Computed values

hybrid DFT (HSE06) predicts that sulvanite NbCu3Te4 has a calculated minimum direct band gap of 2.02 eV.

hybrid DFT (HSE06) predicts that RhSbO4 (I4_1md, no. 109) has a calculated minimum direct band gap of 2.18 eV.

HSE06+D3 gives chalcopyrite silver gallium disulfide a calculated minimum direct band gap of 2.36 eV, a ρ_calc of 4.81 g/cm^3 and an energy above the convex hull of competing phases of -72 meV atom⁻¹. Experimentally, it has a band gap of 2.75 eV (chalcopyrite) and a density of 4.72 g/cm³ (chalcopyrite, X-ray).

DFT (r2SCAN) gives BiYBa2O6 (R-3, no. 148) a calculated minimum direct band gap of 2.75 eV.

hybrid DFT (HSE06) predicts that BST 50/50 (R3m, no. 160) has a calculated minimum direct band gap of 3.72 eV. Measurements on BaSrTi2O6 (alloy, Pm-3m) find a smallest direct gap of 3.96 eV (film, optical transmittance).

HSE06+D3 predicts that cubic HgCsCl3 (Pm-3m, no. 221) has a calculated minimum direct band gap of 2.04 eV, a ρ_calc of 4.99 g/cm^3 and an energy above the convex hull of competing phases of 16 meV atom⁻¹.

hybrid DFT (HSE06) predicts that LiScO2 (I41/amd) has a calculated minimum direct band gap of 5.78 eV.

hybrid DFT (HSE06) predicts that scheelite hafnium germanate has a calculated minimum direct band gap of 6.31 eV.

hybrid DFT (HSE06) predicts that lithium tetrahydridoberyllate (Fd-3m, no. 227) has a calculated minimum direct band gap of 5.53 eV.

hybrid DFT (HSE06) predicts that PrKO2 (R-3m, no. 166) (remark: 4f levels left out) has a calculated minimum direct band gap of 5.08 eV.

hybrid DFT (HSE06) predicts that ceria (CeO2) (Fm-3m) has a calculated minimum direct band gap of 3.71 eV. Experimentally, it has a smallest direct gap of 3.27 eV (cubic fluorite, powder, UV-vis absorption).

DFT (PBEsol) predicts that PbGeB2O6 (R-3, no. 148) has a calculated minimum direct band gap of 4.32 eV.

hybrid DFT (HSE06) predicts that Na3ScBr6 (P21/c) has a calculated minimum direct band gap of 4.68 eV, a ρ_calc of 3.44 g/cm^3 and an energy above the convex hull of competing phases of 17 meV atom⁻¹.

hybrid DFT (HSE06) predicts that Ca3Mg2Sb2Te2 (R-3m) has a calculated minimum direct band gap of 2.64 eV.

hybrid DFT (HSE06) predicts that Mg2NaKH6 (Fm-3m, no. 225) has a calculated minimum direct band gap of 4.24 eV.

hybrid DFT (HSE06) gives MoWO6 (Pmn2_1, no. 31) a calculated minimum direct band gap of 3.64 eV.